| crystal | symmetry | case | theory | remark | result | experimental value |
|---|---|---|---|---|---|---|
| MgSc2MoO6 | R3 | Sc_i (q = 0), 40-site supercell, all Δμ = 0 relative to the elemental phases | TM | doubtful: it includes the strain energy of another functional's geometry | E_form -1.01 eV | - |
| ordered Mg0.4Cd0.6S0.6Se0.4 | Cm | N_S (next to 1 Cd and 3 Mg), substituted fraction x = 1/9 | DFT-r2SCAN | - | lattice parameter a 7.094 Å; lattice parameter b 4.098 Å; cell length c 17.19 Å; mean distance between the dopant and its 4 nearest neighbours 2.103 Å; change in cell volume per atom -3.561 % | - |
| K4Cd2PbSn | Amm2 | - | DFT-PBEsol | - | enthalpy of formation -0.19 eV per atom | - |
| CrV2S4 | P-1 | - | HISS | doubtful: the cell isn't fully relaxed | average DOS within approximately ±0.4 eV of the Fermi level 0.009 states/eV per atom; maximum site-projected spin moment 3.032 μB | - |
| InGa7Se5S3 | P3m1 | neutral Ga interstitial, 48-atom cell, from the pure elements | DFT (LDA) | doubtful: it includes the strain energy of another functional's geometry | E_form 1.38 eV | - |
| ordered Ta0.5Nb0.5Mo3 | P4/mmm | Ta_Nb (q = 0), 32-site supercell, all Δμ = 0 relative to the elemental phases | DFT-PBEsol | - | E_form -0.12 eV | - |
| Au2Cu2SnSb | I4mm | - | PET-MAD-S 1.6 (machine-learned potential) | without LO-TO splitting | highest optical phonon frequency at Γ 168 cm^-1 | - |
| NbS2 | R3m | - | r2SCAN+D3(BJ) | - | enthalpy of formation -1.27 eV per atom | NbS2 (phase not stated): formation enthalpy = -356 kJ/mol (298.15 K) |
| scheelite-type PrAsO4 | - | - | HISS | - | maximum site-projected spin moment 1.911 μB | - |
| ordered Cd0.25Zn0.75S0.75Te0.25 | Cm | (0 1 0) slab, 4.0 Å slab | DFT-r2SCAN | - | CBM depth below vacuum 3.02 eV | - |
| Ni4PdAg3 | Fmmm | - | DFT-r2SCAN | doubtful: it includes the strain energy of another functional's geometry | enthalpy of formation 0.25 eV per atom | - |
| CaPdIn5 | P4/mmm | Mg_In (11-fold site), substituted fraction x = 1/20 | DFT-PBEsol | doubtful | average DOS within approximately ±0.4 eV of the Fermi level 0.333 states/eV per atom | - |
| Si2GeSn | Pmm2 | - | DFT-r2SCAN | - | average DOS within approximately ±0.4 eV of the Fermi level 0.078 states/eV per atom | - |
| BaMg2Si2 | I4/mmm | K substituting for Ba, 1 in 5 | DFT-r2SCAN | - | energy of substitution 1.31 eV | - |
| NbO2 | P-1 | (0 1 0) slab, 8.6 Å slab | DFT-r2SCAN | doubtful | WF 4.63 eV | - |
| β-ZrSi | Cmcm | Bi_Si, substituted fraction x = 1/12 | DFT-r2SCAN | - | lattice parameter a 3.812 Å; lattice parameter b 10.03 Å; cell length c 3.813 Å; mean distance between the dopant and its 9 nearest neighbours 2.875 Å; change in cell volume per atom 3.448 % | - |
| Li2PtO3 | C2/m | Cd substituting for Li (site 1 of 3), 1 in 12 | DFT-HSE06 | - | theoretical max. energy gap near E_F 3.095 eV; theoretical E_LUMO − E_HOMO 0.000 eV | undoped Li2PtO3 (C2/m): band gap = 2.3 eV (UV-visible reflectance) |
| NbVC | C2/m | - | DFT (LDA) | - | average DOS within approximately ±0.4 eV of the Fermi level 0.644 states/eV per atom | - |
| ZrPt6Ag | P4/mmm | neutral Pt vacancy (next to 4 Ag and 8 Pt), 32-atom cell | BEEF-vdW | - | average DOS within approximately ±0.4 eV of the Fermi level 0.823 states/eV per atom | - |
| Cd2HgO3 | Imm2 | (0 1 0) slab, 21.7 Å slab | DFT-HSE06 | - | CBM depth below vacuum 5.67 eV | - |
| Ta4WC2N3 | Cm | neutral N vacancy (site 2 of 3), 30-atom cell, from the pure elements | DFT-r2SCAN | - | E_form 3.97 eV | - |
| YBi5Sc2O12 | P1 | - | DFT-r2SCAN | - | density 7.523 g/cc; avg. NN distance r_NN 2.139 Å; lattice parameter a 6.727 Å; lattice parameter b 6.826 Å; cell length c 6.873 Å; average distance between Y and its 6 nearest neighbours 2.304 Å | - |
| FeIr5 | P4/mmm | Al_Fe, substituted fraction x = 1/8 | DFT-PBEsol | - | energy of substitution -1.13 eV | - |
| BaNi2Al9 | P6/mmm | Ag_Ni, substituted fraction x = 1/4 | rev-vdW-DF2 | doubtful: it includes the strain energy of another functional's geometry | energy of substitution 2.55 eV | - |